r2SCAN+U predicts that Mg₂MnWO₆ (R3, No. 146) has a mass loss as O₂ in the first decomposition step of 12.5 %.
HSE06 hybrid DFT gives CaAg₇(P₂O₇)₄ (C2, No. 5) a calculated Eg of 1.86 eV.
HSE06 hybrid DFT gives ZnAlON (P3m1, No. 156) a calculated direct gap Eg^dir of 3.80 eV, a ρ_calc of 4.62 g/cm3 and a ΔE vs. competing phases of 14 meV per atom.
the study of adsorption in BEEF-vdW (on RPBE's structures) predicts that the (111) surface plane of C54 TiSi₂ (slab: large) has a BEEF-vdW ensemble spread of the H* binding energy of 0.06 eV, a Bayesian error estimate for the OH adsorption energy (BEEF-vdW) of 0.17 eV and a BEEF-vdW ensemble spread of the difference between the H* and OH* binding energies of 0.14 eV.
r2SCAN+U predicts that FeAl₇W₈O₃₂ (Cm, No. 8) has a bulk modulus of 257 GPa.
r2SCAN meta-GGA gives the (101̄7) surface plane of trigonal Ti₂C (R3̄m, No. 166) a work function Φ of 3.60 eV.
the study of a defect (r2SCAN, against HSE06's band edges) predicts that Cr at the Ta position (Cr_Ta) in calciotantite (CaTa₄O₁₁) has an energy of formation of the defect with the Fermi energy at the gap centre, in the growth limit that favours it of 0.88 eV.
r2SCAN meta-GGA predicts that RuPb (P213) (remark: the magnetic order is undecided) has a maximum local magnetic moment of 0.13 μ_B, a saturation magnetic polarisation Js of 0.04 T and a ferromagnetic stabilization energy relative to the lowest competing magnetic order of 0.0 meV per magnetic atom.
HSE06 hybrid DFT gives Ga₃AlO₆ (R3̄, No. 148) a calculated direct gap Eg^dir of 5.45 eV, a ρ_calc of 5.91 g/cm3 and a ΔE vs. competing phases of 29 meV per atom. Experiment gives Al0.5Ga1.5O3 (alloy, monoclinic beta, C2/m) a band gap of 5.15 eV (film, XPS energy loss onset).
an optimally tuned hybrid (PBE-based) gives Cu₂MgSnTe₄ (I4̄2m, No. 121) a SR exact-exchange weight from optimal tuning of 33.0 % and a ⟨r²⟩ − ⟨r⟩² of the Wannier function used for tuning of 3.06 Å².
r2SCAN meta-GGA predicts that Zr5Fe4As4 (R3m) has a G of 57 GPa and a Young's modulus of 146 GPa.
r2SCAN meta-GGA predicts that SnTe₅ (P2/m, No. 10) has an average volume per atom of 33.2 Å³/atom.
r2SCAN meta-GGA predicts that Ba2Zr3VF20 (P1) (remark: the magnetic order is undecided) has a magnetic moment of 0.04 Bohr magnetons per atom.
GGA-PBEsol predicts that the (101̄2) surface plane of LaPdAs (P6₃/mmc, No. 194) has a surface formation energy of 1.03 J m⁻².
r2SCAN meta-GGA gives CaMgGe (Pnma, No. 62) a heat of formation of -0.66 eV per atom.
RPBE predicts that the (110) surface plane of L21 Co₂VSi has an O adsorption energy (RPBE) of -1.37 eV, a C adsorption energy (RPBE) of 1.05 eV and a difference in energy of adsorption (C minus O) at the GGA-RPBE level of 2.42 eV.
GGA-PBEsol predicts that the (101̄2) surface plane of Y₂ScS₃ (P3̄m1, No. 164) has a surface formation energy of 0.63 J m⁻².
r2SCAN meta-GGA predicts that the (111) surface plane of BaAg₂In₂ (Pnma, No. 62) has a work function Φ of 3.10 eV.
RPBE predicts that LaNi2GeSb (P4/nmm) (remark: +1.02 eV on another face) has a ΔE_H* − ΔE_CO* from RPBE of 1.25 eV.
GGA-PBEsol gives hP12-WB₂ a magnetic moment of 0.00 Bohr magnetons per atom.
r2SCAN meta-GGA predicts that Be2Ge2AsP3 (C2) has a magnetic moment of 0.00 Bohr magnetons per atom.
HSE06 hybrid DFT predicts that 1:2 ordered perovskite Ba₃MgTa₂O₉ has a calculated direct gap Eg^dir of 5.11 eV, a ρ_calc of 7.64 g/cm3 and a ΔE vs. competing phases of -59 meV per atom. As measured, Ba3MgTa2O9 (P-3m1) has a density of 7.636 g/cm³ (1:2 ordered hexagonal perovskite, theoretical density from lattice parameters).
r2SCAN meta-GGA predicts that Ca2Co2Cl (P63/mmc) (remark: the magnetic order is undecided) has a maximum local magnetic moment of 1.58 μ_B, a saturation magnetic polarisation Js of 0.00 T, a Fermi-level spin polarization magnitude of 0.00 % and a ferromagnetic stabilization energy relative to the lowest competing magnetic order of 0.0 meV per magnetic atom.
r2SCAN meta-GGA gives NbCuGe (Pnma, No. 62) a heat of formation of -0.34 eV per atom.
r2SCANh predicts that LuAg40Sb7S32 (Cm) has a calculated Eg of 1.48 eV.
r2SCAN meta-GGA predicts that the neutral Ta vacancy (V_Ta) in Ta₅Au (Cmmm, No. 65) has an E_vac (least electronegative species) of 1.95 eV and a total magnetic moment difference (cell with one vacancy minus perfect cell) of 0.00 μ_B.
r2SCAN, with HSE06's ε∞ gives orthorhombic NdFeO₃ a total (electronic + ionic) dielectric constant of 29.6.
HSE06 hybrid DFT gives MgInBr₃ (Pnma, No. 62) a calculated direct gap Eg^dir of 2.89 eV and a calculated Eg^SOC of 2.41 eV.
evGW0 from r2SCAN predicts that AgHg₂AlTe₄ (I4̄2m, No. 121) has an evGW0 direct band gap of 1.08 eV.
G0W0 with the Bethe-Salpeter equation (from r2SCAN) gives AlTaO4 (Pbcn) a lowest G₀W₀-BSE excitation energy at Q = 0 of 5.10 eV and a calculated binding energy of the exciton associated with the optical gap of 0.54 eV.
r2SCAN+rVV10 gives the (111) surface plane of NbPdGe (Pnma, No. 62) a work function Φ of 4.43 eV.
r2SCAN meta-GGA gives filled beta-Mn-type Mo₃Ni₂N a bulk modulus of 295 GPa. As measured, it has a bulk modulus of 330 GPa (powder, X-ray diffraction in a diamond anvil cell).